| compound | symmetry | system | theory | remark | result | measured |
|---|---|---|---|---|---|---|
| stishovite (silica) | - | (001) facet, t_film = 4.0 Å | HSE06@PBE | - | theoretical bandgap energy 3.82 eV | bulk SiO2 (P42/mnm): optical gap 8.75 eV (single crystal, 290 K, optical absorption threshold) |
| Ge1 Mo1 Si5 W2(010) slab | Cm, #8 | t_film = 4.5 Å | r2SCAN | - | theoretical bandgap energy 0.00 eV | - |
| Ga1 Si17 W9 | C2, #5 | - | PBE | - | cell parameter a 13.93 Å; b lattice parameter 8.035 Å; c 8.069 Å | - |
| α-cadmium orthotellurate | - | indium on the cadmium site (7-fold site), 8.33% In doping | PBEsol | - | cell parameter a 5.531 Å; b lattice parameter 5.671 Å; c 9.825 Å; avg. dopant–NN distance (7 neighbors) 2.341 Å; relative change in mean atomic volume 0.964 % | - |
| As2 In2 Sr1 | P63/mmc, #194 | silicon on the arsenic site, 1 out of 12 | r2SCAN | doubtful: the moment doesn't fit the electron count, so bands are partly filled on this k-mesh | net spin magnetic moment per cell 0.556 μB; largest atomic spin magnetic moment 0.042 μB | - |
| SiC7 | P-42m | neutral C vacancy (site 2 of 3), under -1% of biaxial strain in the (001) plane, 32-atom cell | PBE | - | theoretical widest band gap in the vicinity of the Fermi level 0.997 eV; theoretical energy gap between occupied and unoccupied states 0.709 eV | - |
| Na2HPO4 | P21 | N substituting for O (site 4 of 4), 1 in 16 | r2SCAN | - | cell parameter a 5.424 Å; b lattice parameter 6.801 Å; c 5.421 Å; average distance from the dopant site to its nearest neighbor 1.602 Å; relative change in mean atomic volume 1.195 % | - |
| Al1 As6 Ga5 | P3m1, #156 | lead on the gallium site (site 5 of 5), 1 out of 15 | r2SCAN | - | substitution energy E_sub 1.79 eV | - |
| Ti2NbCAs2 | P3m1 | Zr substituting for Ti (6-fold site), 1 in 8 | PBE | - | DOS near E_F (about ±0.4 eV) 0.591 states/eV per atom | - |
| Al2PAs | P1 | - | GFN1-xTB (tight binding) | - | atomic volume 21.4 A^3/atom | - |
| Cd1 Mg1 O8 Si2 Zn2 | C2/m, #12 | - | PBEsol | - | E_f -2.12 eV per atom | - |
| MoS2 (molybdenum disulfide) | - | two-dimensional (2D) nanosheet | TPSS | - | CBM depth below vacuum 4.14 eV | - |
| C1 N1 Ti2(10-10) slab | R-3m, #166 | t_film = 5.2 Å | PBEsol | - | DOS near E_F (about ±0.2 eV) 0.640 states/eV per atom | - |
| N3 Sc2 Y1 | P2/m, #10 | - | BLYP | - | theoretical energy gap between occupied and unoccupied states 0.171 eV | - |
| C4 Ge1 Si3 Sn2 | Cm, #8 | nitrogen on the carbon site (site 3 of 4), 1 out of 12 | PBEsol | - | substitution energy E_sub -0.09 eV | - |
| Br1 Ni1 S1 | Pmmn, #59 | two-dimensional (2D) nanosheet, 1-layer slab | rev-vdW-DF2 | - | mean distance to the closest neighbouring atom 2.300 Å; z_max − z_min of the atomic positions 5.389 Å; cell parameter a 3.366 Å; b lattice parameter 4.636 Å | - |
| zinc-blende ZnS(110) slab | F-43m, #216 | t_film = 7.7 Å | PBE | - | ionization potential 6.10 eV | ionisation energy 7.5 eV ((110) face, photoemission) |
| chalcopyrite zinc germanium phosphide(110) slab | - | t_film = 7.8 Å | HSE03 | - | theoretical bandgap energy 1.19 eV | bulk ZnGeP2 (I-42d): band gap 2.0 eV (single crystal, absorption edge and electroreflectance) |
| Ge1 Ni1 Si1 Ti1(100) slab | Pmn21, #31 | t_film = 5.8 Å | r2SCAN | - | workfunction 4.50 eV | - |
| chalcopyrite silver indium selenide | - | - | PBEsol | - | cell parameter a 6.065 Å; c 11.88 Å | a = 6.09 Å (chalcopyrite, 300 K) |
| Ba3 O9 Sn1 Ti2 | Cmm2, #35 | neutral barium-site vacancy (site 2 of 2), 30-atom cell, chemical potentials of the pure elements | PBE | doubtful: it includes the strain energy of another functional's geometry | formation energy 8.20 eV | - |
| ordered AgCl0.5Br0.5(11-20) slab | R-3m, #166 | t_film = 6.1 Å | PBE | - | mean distance to the closest neighbouring atom 2.775 Å; height difference between the highest and lowest nuclei in the film 4.174 Å; shortest nearest-neighbor distance 2.712 Å | - |
| Lu1 Mg3(111) slab | Pm-3m, #221 | t_film = 5.2 Å | PBE | doubtful: it includes the strain energy of another functional's geometry | E_surf 0.81 J m-2 | - |
| ordered Sn0.2Si0.8C | R3m, #160 | nitrogen on the carbon site (site 4 of 5), 1 out of 20 | GFN1-xTB (tight binding) | - | theoretical widest band gap in the vicinity of the Fermi level 1.386 eV; theoretical energy gap between occupied and unoccupied states 0.000 eV | - |